Computed values

crystal  case  theory  remark  result  experimental value
fluorite-type AuIn2 (110)  slab thickness = 4.6 Å  DFT-LDA  doubtful  density of states N(E) averaged over approximately EF ± 0.2 eV 0.547 states/eV per atom  -
zinc blende gallium(III) arsenide  -  AM05  -  average volume per atom 23 Å3/atom  volume = 22.59 Å³/atom (diffraction)